- ZnSnO3 (Amm2): LDA lowest optical phonon at the zone centre (negative if imaginary) -27.98 cm⁻¹
- hexagonal diamond Si (P63/mmc), +3% biaxial strain in the (10-10) plane, other dimensions held: modified Tersoff (force field) energy relative to the unstrained cell 25.99 meV/atom, mean in-plane stress, positive in tension 6.455 GPa
- HfAsP (P4/nmm): r2SCAN density of states within about 0.2 eV of the Fermi level 0.327 states/eV per atom
- A15 Cr3Ir: LDA volume 11.8 Å³ per atom [measured: volume 12.85 Å³/atom (diffraction)]
- VBrCl (P3m1): rVV10 (remark: not the ground state) elastic constant C44 8.22 GPa, largest spin moment on one atom 2.613 μB, Poisson's ratio (Hill average) 0.277
- LaYRu2Co2B4 (C222), -0.75% uniaxial strain along [100]: r2SCAN+SOC calculated band gap 0.00 eV
- NaInO2 (P63/mmc): r2SCAN (remark: doubtful: two programs disagree under PBEsol) birefringence (extraordinary less ordinary index) -0.223
- MgMo2O4 (Fd-3m): HISS volume 11.0 Å³ per atom
- KICl2 (R-3m): PET-OMat-S (machine-learned potential) elastic constant C11 10.06 GPa, elastic constant C12 13.03 GPa, elastic constant C13 4.82 GPa, elastic constant C33 4.24 GPa, elastic constant C44 3.78 GPa
- BaSrTeBr2 (P2/m): r2SCAN0 (remark: doubtful: it includes the strain energy of another functional's geometry) energy of mixing from Sr2TeBr2 and Ba2TeBr2 in the R-3m structure 4.566 meV/atom
- HfV3Ga2C2 (P3m1): mBEEF formation energy -0.58 eV per atom
- KRbNaBiF6 (F-43m): PBEsol formation energy -2.61 eV per atom
- SrMnRuAs2 (F222): SevenNet-0 (machine-learned potential) (remark: not the ground state) bulk modulus 59 GPa
- SnPt3Ge2 (P6/mmm): LDA volume 18.4 Å³ per atom
- TiV (Pm-3m): MACE-MPA-0 (machine-learned potential) (remark: not the ground state) volume 14.6 Å³ per atom
- In3AlSb4 (P-4m2): PET-OMat-S (machine-learned potential) mean lattice thermal conductivity at 300 K 8.795 W/(m K), lattice thermal conductivity across the c axis at 300 K 9.390 W/(m K), lattice thermal conductivity along the c axis at 300 K 7.605 W/(m K), mean lattice thermal conductivity at 300 K with a single isotope of each element 8.838 W/(m K)
- Cu2ScInW4O16 (C2): SCAN0 (remark: doubtful: it includes the strain energy of another functional's geometry) energy of mixing from CuInW2O8 and CuScW2O8 in the C2/c structure 0.206 meV/atom
- orpiment (As2S3): r2SCAN+D3(BJ) lattice constant a 4.289 Å, lattice constant b 9.625 Å, lattice constant c 12.18 Å, density 3.460 g/cm³, mean distance to the nearest neighbour 2.266 Å, β of the conventional cell 110.1 ° [measured: a = 4.22, b = 9.57, c = 11.46 Å (monoclinic layered orpiment, powder XRD, on the paper's own axes), density 3.49 g/cm³ (orpiment, specific gravity)]
- RbCeS2 (R-3m), -1.2% uniaxial strain along [1-100]: MACE-MPA-0 (machine-learned potential) (remark: without LO-TO splitting) highest zone-center phonon frequency 232 cm⁻¹
- Co2Al2Si (P-3m1), +2% uniaxial strain along [0001], other dimensions held: HSE06 lowest optical phonon at the zone centre (negative if imaginary) 234.7 cm⁻¹
- TaWMo2P4 (Fmm2): PET-OMat-S (machine-learned potential) lowest optical phonon at the zone centre (negative if imaginary) 113.6 cm⁻¹
- Ge4SSeTe2 (R3m): rev-vdW-DF2 (remark: without LO-TO splitting) highest zone-center phonon frequency 224 cm⁻¹
- Ge2Zn3O5 (Cm): PBEsol transverse speed of sound in a polycrystal 1.823 km/s, elastic Debye temperature 256.0 K
- CaIn2Te4 (I-4): DD-r2SCANH calculated band gap 2.01 eV
- Nb2PdSi2 (Immm), -1.5% uniaxial strain along [100]: PBEsol (remark: without LO-TO splitting) highest zone-center phonon frequency 501 cm⁻¹
- LiTiPtGa (F-43m): r2SCAN mean electron effective mass 0.76 electron masses
- TiSi3C4 (R3m): PET-OMAD-S (machine-learned potential) elastic constant C44 48.86 GPa, Poisson's ratio (Hill average) 0.290
- In2AlGaSe6 (P1): r2SCAN formation energy -0.77 eV per atom
- AuGeTe4 (C2/m), -2.4% biaxial strain in the (010) plane: BEEF-vdW calculated band gap 0.00 eV
- Ni2AgCuIn2 (P3m1): r2SCAN+rVV10 volume 14.8 Å³ per atom
- Ni3Co2Cu (P-3m1), on the lattice of Ti3Co2Cu: WC density of states within about 0.2 eV of the Fermi level 2.126 states/eV per atom, spin polarisation near the Fermi level -82.63 %, largest spin moment on one atom 1.993 μB
- HfTiGe2Si2 (C2): PBEsol (remark: without LO-TO splitting) highest zone-center phonon frequency 368 cm⁻¹